DFT results

TaMo2B2 (#127), +2.4% equibiaxial strain in (001) / r2SCAN / unit cell dimension a: 6.237 angstrom / c: 3.128 angstrom / volumetric mass density: 10.77 g/cc / average nearest-neighbour interatomic distance: 2.244 angstrom / min. Mo–1NN distance: 2.394 angstrom / maximum distance from Mo to its first-shell neighbors: 2.465 angstrom
Rb4TiVF10 (#12) / PBEsol / unit cell dimension a: 7.467 angstrom / unit cell dimension b: 11.64 angstrom / c: 7.467 angstrom / volumetric mass density: 3.585 g/cc / average nearest-neighbour interatomic distance: 2.145 angstrom / cell angle beta (conventional cell): 115.8 °
FePd4Ni4 (#139), -1.5% equibiaxial strain in (110) / r2SCAN / unit cell dimension a: 7.996 angstrom / c: 3.578 angstrom / volumetric mass density: 10.40 g/cc / average nearest-neighbour interatomic distance: 2.535 angstrom / min. Ni–1NN distance: 2.474 angstrom / maximum distance from Ni to its first-shell neighbors: 2.761 angstrom
Cs2IrBr5 (P4/mmm) / r2SCAN / unit cell dimension a: 7.648 angstrom / c: 5.184 angstrom / volumetric mass density: 4.696 g/cc / average nearest-neighbour interatomic distance: 2.827 angstrom
Pt5NiGe3 (Amm2) / r2SCAN / unit cell dimension a: 3.579 angstrom / unit cell dimension b: 11.52 angstrom / c: 6.525 angstrom / volumetric mass density: 15.46 g/cc / average nearest-neighbour interatomic distance: 2.451 angstrom / min. Ge–1NN distance: 2.385 angstrom
θ-dinickel silicide / r2SCAN / unit cell dimension a: 3.872 angstrom / c: 4.927 angstrom / volumetric mass density: 7.551 g/cc / average nearest-neighbour interatomic distance: 2.312 angstrom; vs experimental value: a = 3.805, c = 4.89 Å (Ni2In type, high-temperature θ form), density = 7.91 g/cm³ (θ, hexagonal, high-temperature)
Co3Ni4 (#139), at a pressure of 2 GPa / PBEsol / unit cell dimension a: 2.431 angstrom / c: 24.31 angstrom / volumetric mass density: 9.514 g/cc / average nearest-neighbour interatomic distance: 2.431 angstrom / min. Ni–1NN distance: 2.431 angstrom / maximum distance from Ni to its first-shell neighbors: 2.465 angstrom
β-NaFeO2-type magnesium silicon nitride, at a pressure of 2 GPa / HSE06 / unit cell dimension a: 5.244 angstrom / unit cell dimension b: 6.425 angstrom / c: 4.959 angstrom / volumetric mass density: 3.196 g/cc / average nearest-neighbour interatomic distance: 1.814 angstrom / min. Mg–1NN distance: 2.057 angstrom; vs experimental value: MgSiN2 (Pna21): a = 5.282, b = 6.459, c = 4.986 Å (293 K, powder XRD, on the paper's own axes); MgSiN2 (Pna21) at ambient pressure: density = 3.12 g/cm³ (X-ray density, X-ray powder diffraction)
BaPtBiO6 (#149) / r2SCAN / unit cell dimension a: 5.458 angstrom / c: 5.754 angstrom / volumetric mass density: 7.130 g/cc / average nearest-neighbour interatomic distance: 2.075 angstrom
ordered In0.75Ga0.25Te, nanosheet, uniaxial ε = +1.5% along the shortest lattice translation / r2SCAN / unit cell dimension a: 4.334 angstrom / unit cell dimension b: 7.376 angstrom / average nearest-neighbour interatomic distance: 2.739 angstrom / thickness d from the bottommost to the topmost atom: 5.508 angstrom / min. Ga–1NN distance: 2.637 angstrom / maximum distance from Ga to its first-shell neighbors: 2.735 angstrom
AgCu4CoSn2 (Pmm2), +1% biaxial strain in the (010) plane / r2SCAN / unit cell dimension a: 4.353 angstrom / unit cell dimension b: 5.577 angstrom / c: 4.923 angstrom / volumetric mass density: 9.147 g/cc / average nearest-neighbour interatomic distance: 2.611 angstrom / min. Sn–1NN distance: 2.653 angstrom
La2TiZnSb2O2 (P-4m2) / r2SCAN / unit cell dimension a: 4.192 angstrom / c: 9.818 angstrom / volumetric mass density: 6.417 g/cc / average nearest-neighbour interatomic distance: 2.568 angstrom
Cs2LiVI6 (#164), +1% [0001] uniaxial strain / r2SCAN / unit cell dimension a: 8.182 angstrom / c: 6.995 angstrom / volumetric mass density: 4.443 g/cc / average nearest-neighbour interatomic distance: 3.072 angstrom / min. Cs–1NN distance: 4.092 angstrom / maximum distance from Cs to its first-shell neighbors: 4.444 angstrom
GeSi7C2 (R3m), -1.5% biaxial strain in the (11-20) plane / r2SCAN / unit cell dimension a: 3.541 angstrom / c: 43.81 angstrom / volumetric mass density: 3.034 g/cc / average nearest-neighbour interatomic distance: 2.101 angstrom / min. Ge–1NN distance: 1.977 angstrom / maximum distance from Ge to its first-shell neighbors: 2.152 angstrom
Na2LiNiH6 (Fm-3m), at 9 GPa / r2SCAN / unit cell dimension a: 6.683 angstrom / volumetric mass density: 2.618 g/cc / average nearest-neighbour interatomic distance: 1.732 angstrom / min. Na–1NN distance: 2.366 angstrom / maximum distance from Na to its first-shell neighbors: 2.366 angstrom / volumetric change: -13.98 %
Ba2Nb5O9 (#123), +3% equibiaxial strain in (001) / r2SCAN / unit cell dimension a: 4.305 angstrom / c: 12.02 angstrom / volumetric mass density: 6.585 g/cc / average nearest-neighbour interatomic distance: 2.175 angstrom / min. Ba–1NN distance: 2.861 angstrom / maximum distance from Ba to its first-shell neighbors: 3.045 angstrom; vs experimental value: unstrained Ba2Nb5O9 (P4/mmm): a = 4.171, c = 12.226 Å (diffraction)